DFT results

body-centered cubic potassium metal, P = 3 GPa / r²SCAN / electron-phonon coupling constant λ: 0.062 / electrons' mean free path at 300 K: 60.58 nm; vs experiment: K (Im-3m) at ambient pressure: electron–phonon coupling constant = 0.13 (empirical, from tunnelling, Tc and specific heat)
LiPt$_7$ (Fm$\bar{3}$m, cubic) / GGA-PBEsol / electron-phonon coupling constant λ: 0.416 / electrons' mean free path at 300 K: 6.693 nm
CrB-type CaSi (Cmcm), at 4 GPa / GGA-PBEsol / electron-phonon coupling constant λ: 0.243 / electrons' mean free path at 300 K: 9.000 nm
ordered Zr$_{0.75}$Ti$_{0.25}$N (Pm$\bar{3}$m, cubic) / GGA-PBEsol / electron-phonon coupling constant λ: 0.825 / electrons' mean free path at 300 K: 4.003 nm
CsCl-type MgY, +2.4% uniaxial strain parallel to [110] / GGA-PBEsol (remark: doubtful) / electron-phonon coupling constant λ: 0.499
PtRu$_3$ (Pmmm, orthorhombic), using the PtCu$_3$ cell parameters / GGA-PBEsol / electron-phonon coupling constant λ: 0.453 / electrons' mean free path at 300 K: 7.655 nm
C15 LaNi$_2$ / GGA-PBEsol (remark: doubtful) / electron-phonon coupling constant λ: 0.337 / electrons' mean free path at 300 K: 4.987 nm
rocksalt scandium monoantimonide (Fm$\bar{3}$m, cubic) / r²SCAN / electron-phonon coupling constant λ: 0.095 / electrons' mean free path at 300 K: 30.88 nm
CaGe (Cmcm, orthorhombic) / GGA-PBEsol / electron-phonon coupling constant λ: 0.290 / electrons' mean free path at 300 K: 8.376 nm
TiAgAl$_2$ (P$\bar{6}$m2, hexagonal) / GGA-PBEsol (remark: doubtful) / electron-phonon coupling constant λ: 0.340
W$_7$Nb (Pm$\bar{3}$, cubic) / GGA-PBEsol (remark: doubtful) / electron-phonon coupling constant λ: 0.304 / electrons' mean free path at 300 K: 8.394 nm
CsCl-type ScCu / r²SCAN / electron-phonon coupling constant λ: 0.475 / electrons' mean free path at 300 K: 4.433 nm
face-centered cubic metallic lithium / GGA-PBEsol / electron-phonon coupling constant λ: 0.381 / electrons' mean free path at 300 K: 10.53 nm; vs experiment: Li (phase not stated): electron–phonon coupling constant = 0.25 (point-contact (transport-like) lambda, free-electron model, point-contact spectroscopy)
hcp Y (P63/mmc), +0.75% biaxial strain in the (11-20) plane / GGA-PBEsol / electron-phonon coupling constant λ: 0.672 / electrons' mean free path at 300 K: 2.109 nm; vs experiment: unstrained Y (α, P63/mmc): electron–phonon coupling constant = 0.3
L12 ScGa$_3$, -0.75% (111) biaxial strain / GGA-PBEsol (remark: doubtful) / electron-phonon coupling constant λ: 0.527; vs experiment: unstrained ScGa3 (Pm-3m): electron–phonon coupling constant = 0.45 (by McMillan's formula, inverted McMillan formula from Tc and the Debye temperature)
β-lithium aluminide, +1% (001) biaxial strain / GGA-PBEsol / electron-phonon coupling constant λ: 0.268 / electrons' mean free path at 300 K: 12.51 nm
NaCl-type hafnium monocarbide, P = 8 GPa / r²SCAN / electron-phonon coupling constant λ: 0.173 / electrons' mean free path at 300 K: 28.26 nm
CsCl-type YCu / r²SCAN / electron-phonon coupling constant λ: 0.403 / electrons' mean free path at 300 K: 6.497 nm
BaGe (Cmcm), on the lattice of BaSi / GGA-PBEsol (remark: doubtful) / electron-phonon coupling constant λ: 0.249 / electrons' mean free path at 300 K: 6.983 nm
CaCd (Pm$\bar{3}$m, cubic), using the SrCd cell parameters / GGA-PBEsol / electron-phonon coupling constant λ: 0.479 / electrons' mean free path at 300 K: 7.237 nm
CsCl-type ScRu / r²SCAN / electron-phonon coupling constant λ: 0.369 / electrons' mean free path at 300 K: 11.11 nm
fcc iridium / GGA-PBEsol / electron-phonon coupling constant λ: 0.397 / electrons' mean free path at 300 K: 9.121 nm; vs experiment: electron–phonon coupling constant = 0.34 (by McMillan's formula)
fcc aluminium, P = 9 GPa / GGA-PBEsol / electron-phonon coupling constant λ: 0.310 / electrons' mean free path at 300 K: 32.14 nm; vs experiment: Al (Fm-3m) at ambient pressure: electron–phonon coupling constant = 0.38 (by McMillan's formula, inverted McMillan formula from Tc and the Debye temperature)
gamma-ZrH (P42/mmc), +1.5% shear strain between [001] and [100] / GGA-PBEsol / electron-phonon coupling constant λ: 0.382 / electrons' mean free path at 300 K: 5.131 nm